When a nanosheet of MgGeBr6 [R3, #146] (number of layers: 2) is calculated with PBE+D3(BJ), the electron affinity is 5.58 eV.
When the (11-20) surface of InAlPSb [P3m1] (6.4 Å film) is calculated with DFT (PBE), the electron affinity is 4.59 eV.
When the (100) surface of LaSH [P4/nmm] (8.1 Å film) is calculated with HSE06@PBE, the electron affinity is 2.32 eV.
When the (11-20) surface of CdInAlO4 [R3m] (5.0 Å film) is calculated with DFT (PBEsol), the electron affinity is 4.70 eV.
We ran DFT (PBEsol) on a sheet of alpha-GeSe [Pnma] (1 layer) and found that its electron affinity is 3.53 eV. In the lab, GeSe (Pnma) shows an electron affinity of 4.27 eV (ionisation energy less the band gap).
We ran r²SCAN+rVV10 on cubic sodium bismuthide (110) (film thickness 16.1 Å) and found that its electron affinity is 3.29 eV.
When a sheet of HfSe2 is calculated with HSE06 hybrid DFT, the electron affinity is 4.77 eV.
We ran SCAN on rock-salt lead selenide (001) [Fm-3m, #225] (film thickness 18.6 Å) and found that its electron affinity is 3.65 eV. When PbSe (Fm-3m) is measured, the electron affinity is 4.2 eV.